r²SCANh run on layered perovskite SRO214 (I4/mmm, no. 139) finished: volume = 13.6 Å^3/atom [measured: volume 13.60 Å³/atom (diffraction)]
DFT (r2SCAN) run on D022 vanadium trialuminide finished: volume = 14.5 Å^3/atom
MS2 run on CsErZnTe3 (Cmcm) finished: unit-cell parameter a = 4.353 angstrom, unit-cell parameter b = 17.127 angstrom, c-axis length = 11.507 angstrom [measured: a = 4.36, b = 16.706, c = 11.534 Å (153 K, diffraction, on the paper's own axes)]
revTPSS run on Na2In2GeS6 (Cc, no. 9) finished: ΔE_f = -0.79 eV per atom